At the hybrid DFT (HSE06) level, wurtzite BP (uniaxial strain ∥ [0001]: -3.6%) shows a calculated smallest direct gap of 3.440 eV. Measurements on BP (F-43m) find a smallest direct gap of 4.25 eV (film, photo- and electroreflectance). According to hybrid DFT (HSE06), the W-Ni compound W2Ni [Cmmm, orthorhombic] has a volume of 14.0 Å³/atom.